According to HSE06@PBE, ordered Ga1.5Al0.5O3 [Cm, monoclinic] has a calculated smallest direct gap of 4.525 eV. Experimentally, Ga1.5Al0.5O3 (alloy, monoclinic beta, C2/m) has a band gap of 5.15 eV (film, XPS energy loss onset).
At the PBEsol level, HfTiO4 [I41/amd] (remark: without LO-TO splitting) shows a highest zone-center phonon of 915 cm-1.
According to PBEsol, Ru3Co [Pmm2] has a volume of 13 Å³/atom.
According to CHGNet 0.3.0 (machine-learned potential), C2 Si1 [P3m1, trigonal] (-1.2% (0001) biaxial strain) (remark: without LO-TO splitting) has a highest zone-center phonon of 966 cm-1.
At the PBE level, ordered MgSn0.5Si0.5N2 [C2, monoclinic] (pressure: 16 GPa) shows a volume of 11 Å³/atom.
At the MACE-MPA-0 (machine-learned potential) level, Co3 Pd1 [Cmmm, orthorhombic] shows a formation energy of 0.1 eV/atom.
At the PET-OMat-S+D3(BJ) (machine-learned potential) level, lithium tetraiodoaluminate [P-4m2, tetragonal] shows a volume of 33 Å³/atom.
According to r²SCAN, C1 Hf1 N3 Ta3 [Amm2, orthorhombic] has a formation energy of -1.2 eV/atom.
At the WC level, fcc nickel shows a density of states within about 0.2 eV of the Fermi level of 1.717 states/eV per atom, a mean Fermi velocity of 2.778 10⁵ m/s, a spin polarisation near the Fermi level of -79.17 % and a largest spin moment on one atom of 0.637 μB. Measurements on it find an ordered moment of 0.6 μB (fcc, for Ni, 0 K, neutron diffraction).
At the PBEsol level, Au3Ag2Sn [C2/m] (-0.5% biaxial strain in the (001) plane) shows a density of states within about 0.2 eV of the Fermi level of 0.225 states/eV per atom, an energy relative to the unstrained cell of 0.658 meV/atom and a mean in-plane stress, positive in tension of -1.216 GPa.
According to PET-OMat-S (machine-learned potential), indium bismuthide [P4/nmm, tetragonal] (remark: without LO-TO splitting) has a highest zone-center phonon of 129 cm-1.
According to PBE, h-scandium nitride [P63/mmc, hexagonal] (remark: doubtful) has a mean electronic relative permittivity of 8.149 and a long-wavelength refractive index (mean over directions) of 2.855. Experiment gives ScN (Fm-3m) an electronic permittivity of 8.3 (film, spectroscopic ellipsometry) and a refractive index of 2.46.
According to GW (G₀W₀@LDA), Hf1 S4 Sn1 [P-3m1, trigonal] has a calculated smallest direct gap of 2.515 eV.
At the PBEsol level, yttrium chloride [P63/m, hexagonal] (pressure: 2 GPa) shows a volume of 22 Å³/atom. Measurements on YCl3 (C2/m) at ambient pressure find a volume of 31.05 Å³/atom (diffraction).
According to PBE+D4, Ca1 Cd2 O4 Zn1 [Pm, monoclinic] has an electron effective mass of 0.18 m_e.
According to PBEsol, TiNiCu2Al8 [P422] has a lattice constant a of 6.053 Å, a lattice constant c of 4.944 Å, a density of 4.120 g/cm³, a mean distance to the nearest neighbour of 2.509 Å, a shortest distance from Cu to its first shell of neighbours of 2.472 Å and a longest distance from Cu to its first shell of neighbours of 2.614 Å.
According to PBE+D3(BJ), gamma-copper(I) bromide [F-43m, cubic] (zinc-blende starting geometry) has a volume of 23 Å³/atom. Experimentally, CuBr (F-43m) has a volume of 23.09 Å³/atom (diffraction).
According to PBEsol, LiTaO3 [Cmcm] has a volume of 14 Å³/atom. In the lab, LiTaO3 (R3c) shows a volume of 10.56 Å³/atom (diffraction).
At the PET-OMat-S+D3(BJ) (machine-learned potential) level, Sn2Ge2S7Se [P3m1] shows an elastic constant C44 of 8.29 GPa.
According to PBE, ordered Ba0.5Sr0.5Al4 [Cmmm, orthorhombic] (remark: doubtful) has a shear modulus (Hill average) of 42.26 GPa, a Young's modulus (Hill average) of 100.4 GPa, a Poisson's ratio (Hill average) of 0.188, a longitudinal speed of sound in a polycrystal of 5.881 km/s, a transverse speed of sound in a polycrystal of 3.645 km/s and an elastic Debye temperature of 420.7 K.
According to PBE+D3(BJ), B5 N8 Sc3 [P3m1, trigonal] (constrained to the Al3B5N8 lattice) has a density of states within about 0.4 eV of the Fermi level of 0.261 states/eV per atom.
According to PBEsol, β-silicon carbide (+3% (110) biaxial strain) has a static dielectric constant of 11. Experiment gives unstrained SiC (3C, F-43m) a static permittivity of 10.
According to r²SCAN, Lu1 O7 Sc1 Si2 [C2, monoclinic] has a hole mass (harmonic mean over directions) of 2.970 m_e.
According to LDA (VWN), Pt1 S1 Se1 [P-6m2, hexagonal] has a density of states within about 0.2 eV of the Fermi level of 0.575 states/eV per atom.
At the MACE-MPA-0 (machine-learned potential) level, Mg4Zn3O7 [Cm] shows a volume of 10 Å³/atom.
At the revPBE+D3(BJ) level, zinc-blende germanium carbide shows a volume of 12 Å³/atom.
At the r²SCAN level, ordered ZnSn0.5Si0.25Ge0.25N2 [P1, triclinic] shows an electron effective mass of 0.16 m_e.
According to PBEsol, As3 C1 Mo2 Nb2 [P3m1, trigonal] has a density of 8.618 g/cm³, a mean distance to the nearest neighbour of 2.439 Å, a lattice constant a of 3.178 Å, a lattice constant c of 13.54 Å and a mean distance from the As site to its 6 nearest neighbours of 2.572 Å.
At the PBE+rVV10L level, Cd5 O6 Zn1 [P-6m2, hexagonal] shows a calculated band gap of 0.0 eV. In experiments on Cd5 O6 Zn1 (alloy, Fm-3m), the optical gap is 2.88 eV (film, optical absorption).
According to PBEsol, Au1 Cu1 Pd1 Sn1 [Pmm2, orthorhombic] has a volume of 16 Å³/atom.
According to PBE, ordered NaTa0.5Nb0.5O3 [P4/mmm, tetragonal] (ε_biax = -4.5% in the (001) plane, all other strains zero) has a calculated band gap of 1.9 eV.
According to MACE-MPA-0 (machine-learned potential), Pd3 Pt1 Si4 [Amm2, orthorhombic] has a shear modulus (Hill average) of 61.12 GPa, a Young's modulus (Hill average) of 162.8 GPa, a Poisson's ratio (Hill average) of 0.332, a longitudinal speed of sound in a polycrystal of 5.146 km/s, a transverse speed of sound in a polycrystal of 2.581 km/s and an elastic Debye temperature of 356.1 K.